LaAg₂ in Imma was studied in PBEsol, where its cell volume per atom equals 23.3 A^3/atom.

Al₃Ga₂P₃As₂ in R3m was studied in LDA, where its cell volume per atom equals 20.8 A^3/atom.

Within PBEsol, Sb₃Ga₃N₄As₂ in P3m1 is found to have a cell volume per atom of 18.5 A^3/atom.

Within MACE-MPA-0 (machine-learned potential), SiGe in P3m1 (biaxial ε∥ = +3%, (112̄0) plane) is found to have a cell volume per atom of 22.7 A^3/atom.

CdIn2Se4 in P-42m was studied in MACE-MPA-0 (machine-learned potential), where its cell volume per atom equals 30.8 A^3/atom.

Within SevenNet-l3i5 (machine-learned potential), Zn₄SeTe₃ in P3m1 is found to have a cell volume per atom of 28.2 A^3/atom.

In the lab, H2NiO2 (P-3m1) shows a volume of 7.80 Å³/atom (293 K, diffraction). Within LDA+U, beta-H₂NiO₂ is found to have a cell volume per atom of 7.0 A^3/atom.

Within PET-OMat-S (machine-learned potential), gamma′-trinickel aluminide in Pm3̄m is found to have a cell volume per atom of 11.2 A^3/atom.

Ti₅RuAlC₃ in R3m (ε_[0001] = +3%, uniaxial) was studied in r2SCAN, where its cell volume per atom equals 12.9 A^3/atom.

GeTi2O6 in C2 was studied in rigid-ion Morse (force field) (remark: doubtful), where its cell volume per atom equals 18.5 A^3/atom.

Pb₂TiZrO₆ in P4/mmm (pressure: 4.5 GPa) was studied in PBEsol, where its cell volume per atom equals 12.9 A^3/atom.

Within PET-OMat-S (machine-learned potential), Co₃Cu₃In₂Bi₂ in Pmm2 is found to have a cell volume per atom of 17.7 A^3/atom.

HgZnS2 in P3m1 was studied in PET-OMat-S (machine-learned potential), where its cell volume per atom equals 23.4 A^3/atom.

SnSiGe₂ in Pm (biaxial ε∥ = -0.75%, (100) plane) was studied in r2SCAN, where its cell volume per atom equals 24.6 A^3/atom.

Within PBE, Ba₂Ti₂Se₃Te₃ in P6̄m2 (pressure: 2 GPa) is found to have a cell volume per atom of 28.2 A^3/atom.

W₂CoSi in F4̄3m was studied in RPBE, where its cell volume per atom equals 14.2 A^3/atom.

As measured, unstrained AlN (P63mc) has a volume of 10.43 Å³/atom (diffraction). 2H-aluminium nitride (biaxial ε∥ = -0.5%, (101̄0) plane) was studied in revPBE+D3(BJ), where its cell volume per atom equals 10.1 A^3/atom.

Within MEAM (force field), Co₆Pd in P3̄m1 (biaxial ε∥ = +0.75%, (0001) plane) is found to have a cell volume per atom of 11.8 A^3/atom.

Within PET-MAD-S 1.6 (machine-learned potential), RuW2NbO8 in Cmmm (at 9 GPa) is found to have a cell volume per atom of 10.8 A^3/atom.

Measurements on Mo4AlS8 (F-43m) at ambient pressure find a volume of 17.65 Å³/atom (diffraction). Within AM05, Mo4AlS8 in F-43m (at 1.5 GPa) is found to have a cell volume per atom of 17.2 A^3/atom.

Within PBEsol, Fe₆GaSn in P4/mmm is found to have a cell volume per atom of 12.4 A^3/atom.

Measurements on CaB2SnO6 (R-3) at ambient pressure find a volume of 10.96 Å³/atom (diffraction). dolomite-type CaB₂SnO₆ (pressure: 16 GPa) was studied in PET-OMAD-S (machine-learned potential), where its cell volume per atom equals 9.9 A^3/atom.

Within EAM (force field), AgAu₂ in Cmcm (biaxial ε∥ = +1%, (001) plane) is found to have a cell volume per atom of 16.9 A^3/atom.

MgLi₂ in Fd3̄m was studied in r2SCAN, where its cell volume per atom equals 20.0 A^3/atom.